Calculated properties

Q: What does DFT (PBEsol) give for a (010) film of BiRh6Mg5 (about 13 Å thick ({110} on the underlying cubic axes), with Li for the outermost Mg)?
A: The WF is 4.20 eV.

Q: What does HSE12s+SOC give for a (10-10) film of YBa2S3 (about 14 Å thick (on the ordered crystal's own axes), with Sr for the outermost Ba)?
A: The WF is 3.10 eV.

Task: estimate the N12 result for a Sb-on-Pt substitution in a sheet of PtSnHfS6 (1 in 4) (remark: doubtful).
Answer: WF 5.61 eV

Task: estimate the r2SCAN meta-GGA result for the AgW7 (010) surface [#65] (6.6 Å film).
Answer: WF 4.84 eV

Q: What does r2SCAN+SOC give for the (10-10) surface of Ti3Nb3Ge2Si [P-62m] (17.7 Å film)?
A: The WF is 4.11 eV.

Q: What does HSE06 hybrid DFT give for a (110) film of CoRuY2 (about 7 Å thick, with Pt for the outermost Co) (remark: doubtful)?
A: The WF is 3.58 eV.

Task: estimate the DFT (PBEsol) result for the VAgK2Cl6 (10-10) surface [#164] (11.9 Å film).
Answer: WF 4.47 eV

Q: What does DFT (PBEsol) give for the (100) surface of Mo3Al8 [C2/m] (9.0 Å film)?
A: The WF is 4.15 eV.

When IrSi (Pnma) is measured, the work function is 5.08 eV (photoemission in UHV).
Q: What does optPBE-vdW give for the (100) surface of IrSi [P21/c] (12.6 Å film)?
A: The WF is 5.16 eV.

Q: What does DFT-LDA give for the Au4RhY5 (110) surface [#123] (5.0 Å film)?
A: The WF is 2.89 eV.

Q: What does r2SCAN+SOC give for the Al3Ru6TaTi2 (10-10) surface [#164] (7.4 Å film)?
A: The WF is 4.12 eV.

Q: What does r2SCAN meta-GGA give for the (001) surface of TiVN [P21/c] (8.6 Å film)?
A: The WF is 3.23 eV.

Task: estimate the DFT-LDA result for the ZnNiY2 (110) surface [#123] (7.2 Å film).
Answer: WF 3.58 eV

Task: estimate the r2SCAN meta-GGA result for a (110) film of BiTaTi2 (about 12 Å thick, with P for the outermost Bi).
Answer: WF 4.05 eV

Task: estimate the HSE12s result for the Ni3Ti2Si4 (11-20) surface [#164] (3.8 Å film).
Answer: WF 4.37 eV

Q: What does r2SCAN meta-GGA give for the Al3PdTa2 (10-10) surface [#194] (4.5 Å film)?
A: The WF is 4.34 eV.